Calculated properties

DFT-PBEsol run on inverse perovskite Ba3OPb finished: lattice constant a = 5.452 Å, density = 6.508 g/cm³, mean distance to the nearest neighbour = 2.952 Å, mean distance from Ba to its 2 nearest neighbours = 2.726 Å; vs measured: a = 5.489 Å (single crystal, 295 K, single-crystal X-ray diffraction)
DFT-PBEsol run on In2Al5P6As [Cm] finished: lattice constant a = 6.873 Å, lattice constant b = 3.968 Å, lattice constant c = 22.81 Å
DFT-PBE run on InLa2O6Sc [P21/c] finished: lattice constant a = 8.259 Å, lattice constant b = 5.726 Å, lattice constant c = 5.914 Å, density = 6.335 g/cm³, mean distance to the nearest neighbour = 2.189 Å, β of the conventional cell = 90.07 °
DFT (LDA) run on monoclinic Ga2S3 finished: lattice constant a = 10.95 Å, lattice constant b = 6.314 Å, lattice constant c = 6.962 Å, density = 3.793 g/cm³, mean distance to the nearest neighbour = 2.250 Å, β of the conventional cell = 121.0 °; vs measured: a = 11.127, b = 6.412, c = 7.038 Å (monoclinic alpha'-Ga2S3, 300 K, powder XRD, on the paper's own axes), density = 3.7 g/cm³
DFT-PBEsol run on ordered W0.875Mo0.125 [P-4m2], Zr_W defect (site 2 of 3), 14.3% Zr-doped finished: lattice constant a = 5.108 Å, lattice constant c = 5.039 Å, mean distance from the doped site to its 14 nearest neighbours = 2.958 Å, change in volume per atom = 3.171 %
DFT-PBE run on GaIr4Sr2Zr2 [C2/m], Hf_Zr defect, 16.7% Hf-doped finished: lattice constant a = 10.99 Å, lattice constant b = 4.055 Å, lattice constant c = 8.993 Å, mean distance from the doped site to its 5 nearest neighbours = 2.775 Å, change in volume per atom = -0.132 %
DFT-PBEsol run on Al2N4ScY [C2], Mg_Sc defect (site 1 of 2), 1 of 4 replaced finished: lattice constant a = 6.244 Å, lattice constant b = 12.58 Å, lattice constant c = 5.330 Å, mean distance from the doped site to its 6 nearest neighbours = 2.213 Å, change in volume per atom = -0.773 %
DFT-PBEsol run on CoNiCu [P3m1] finished: lattice constant a = 2.462 Å, lattice constant c = 6.100 Å, density = 9.394 g/cm³, mean distance to the nearest neighbour = 2.434 Å, shortest distance between two atoms = 2.419 Å
DFT-PBE run on Ta4C3 [R3m] finished: lattice constant a = 3.131 Å, lattice constant c = 30.76 Å
DFT-PBEsol run on C2TaTi [R-3m], Zr_Ti defect, 1 of 7 replaced finished: lattice constant a = 3.115 Å, lattice constant c = 15.24 Å, mean distance from the doped site to its 6 nearest neighbours = 2.247 Å, change in volume per atom = 1.958 %
PBE+D3(BJ) run on TaSnSe4 [P-3m1], As substituting for Se (next to 3 Ta), 6.25% As finished: lattice constant a = 3.649 Å, lattice constant c = 12.06 Å, mean distance from the doped site to its 3 nearest neighbours = 2.587 Å, change in volume per atom = -0.567 %
DFT-PBEsol run on AsB, Ge_As defect in a sheet, 1 of 16 replaced finished: lattice constant a = 3.369 Å, height between the outermost atoms = 0.000 Å, mean distance from the doped site to its 3 nearest neighbours = 1.969 Å, change in area per atom = 0.385 %
DFT-PBE run on AlO4P [P21] finished: lattice constant a = 5.101 Å, lattice constant b = 8.481 Å, lattice constant c = 5.171 Å, density = 2.080 g/cm³, β of the conventional cell = 119.5 °, shortest distance between two atoms = 1.529 Å; vs measured: AlO4P (rhombohedral): density = 2.56 g/cm³ (298 K)
DFT-PBE run on Cl3Cr, Mg_Cr defect in a sheet, 1 of 8 replaced finished: lattice constant a = 6.080 Å, height between the outermost atoms = 2.797 Å, mean distance from the doped site to its 6 nearest neighbours = 2.492 Å, change in area per atom = 1.206 %
DFT-PBEsol run on WReO6 [P4/mmm], Ta substituting for W, 1 in 4 finished: lattice constant a = 5.375 Å, lattice constant c = 3.797 Å, mean distance from the doped site to its 6 nearest neighbours = 1.951 Å, change in volume per atom = 0.966 %
DFT-PBEsol run on ScInN2 [I41/amd] finished: lattice constant a = 4.584 Å, lattice constant c = 9.079 Å, density = 6.538 g/cm³, mean distance to the nearest neighbour = 2.231 Å, shortest distance between two atoms = 2.211 Å